* CdZnS2 (R3m), (11-20) surface, 7.9 Å film: HSE06@PBE computed Eg 3.04 eV
* AlAs: GW (G₀W₀@PBE) computed Eg 1.97 eV [observed: band gap = 2.16 eV]
* ScVSiGe(010) (Pmc2_1), t_film = 10.1 Å: DFT-PBEsol computed Eg 0.00 eV
* wurtzite ZnS(11-20) (P6_3mc), t_film = 11.3 Å: DFT (LDA) computed Eg 2.43 eV [observed: bulk ZnS (2H, P63mc): band gap = 3.91 eV (2 K, gap at Gamma)]
* hcp Sr(10-10), t_film = 10.8 Å: optB86b-vdW computed Eg 0.00 eV [observed: bulk Sr (fcc, Fm-3m): band gap = 0 eV (a metal, no gap)]
* MoCo(101) (P4/mmm), t_film = 17.0 Å: DFT-PBEsol computed Eg 0.00 eV
* CaF2-type NiSi2(110), t_film = 5.8 Å: DFT (LDA) computed Eg 0.00 eV
* Sc2CS(11-20) (P3m1), t_film = 5.7 Å: HSE03 computed Eg 1.45 eV
* wurtzite AlP (P63mc), (11-20) surface, 5.8 Å film: WC computed Eg 1.25 eV [observed: bulk AlP (zincblende, F-43m): band gap = 2.45 eV (298 K, indirect)]
* Sr2H2BrCl (P4mm): HSE06@PBE computed Eg 5.17 eV
* LiAg, (110)-cut slab, thickness of about 13 Å, with substitution of the outermost Li by Ti: DFT-PBEsol computed Eg 0.00 eV
* PtNiTe2(10-10) (P-3m1), t_film = 3.6 Å: optB88-vdW computed Eg 0.00 eV
* wurtzite GaP: SCAN computed Eg 1.65 eV [observed: GaP (P63mc): band gap = 2.19 eV (nanostructure, film, 10 K, photoluminescence excitation)]
* PbHg2SeTe2 (Cm): PBE0 computed Eg 1.74 eV
* AuGaTe2 (R3m), (11-20) surface, 8.9 Å film: DFT-PBEsol computed Eg 0.52 eV
* TiPdSi (F-43m), (110) surface, 8.2 Å film: HSE03 (remark: doubtful: the step to a band edge, which was taken from another method's bands, may not hold here) computed Eg 0.31 eV
* diamond cubic Si (Fd-3m): DFT-r2SCAN computed Eg 0.79 eV [observed: band gap = 1.12 eV (diamond cubic, 300 K, absorptance spectroscopy with Tauc analysis)]
* ordered Mg0.2Zn0.8S (Imm2): HSE06@PBE computed Eg 3.48 eV
* M'-YTaO4: SCAN computed Eg 4.50 eV [observed: optical gap = 5.1 eV (at an unstated temperature, from absorption and luminescence, on a powder)]
* In2NP(11-20) (P3m1), t_film = 3.9 Å: DFT-HSE06 computed Eg 2.44 eV
* LaIr2As2 (P4/nmm): DFT-PBE computed Eg 0.00 eV
* ordered W0.5Mo0.5Se2 (Pmmn), two-dimensional crystal, 1L: PBE0@PBE computed Eg 2.74 eV [observed: W0.5Mo0.5Se2 (monolayer, P63/mmc): optical gap = 1.57 eV (monolayer, 300 K, photoluminescence)]
* SrPbF4(11-20) (R-3m), t_film = 8.4 Å: HSE06@PBE computed Eg 6.26 eV
* Na2S(010) (Pnma), t_film = 10.8 Å: DFT-HSE06 computed Eg 2.72 eV
* rutile HfO2(100), t_film = 7.3 Å: HSE06@PBE computed Eg 5.61 eV [observed: bulk HfO2 (amorphous): band gap = 5.7 eV (electron energy loss spectroscopy)]
* L12 NiPt3: AM05 computed Eg 0.00 eV
* ordered Mo0.5W0.5S2 (C2/m), two-dimensional crystal, 2L: DFT-PBE computed Eg 1.24 eV [observed: Mo0.5W0.5S2 (alloy, P63/mmc): band gap = 2.2 eV (1 layer, 300 K, scanning tunnelling spectroscopy)]
* In2Ga3AlAsP5 (P1): rSCAN computed Eg 1.57 eV
* FePdAs2Se2 (P2_1): DFT-PBE computed Eg 0.24 eV
* pyrite-type GeO2(001), t_film = 4.8 Å: HSE06@PBE computed Eg 2.57 eV [observed: bulk GeO2 (rutile, P42/mnm): band gap = 4.68 eV]
* Pd4ZnAl(100) (Pmn2_1), t_film = 4.1 Å: DFT-PBEsol computed Eg 0.00 eV
* gamma-GaSe: GLLB-SC computed Eg 1.50 eV [observed: band gap = 2.1 eV (Photoluminescence)]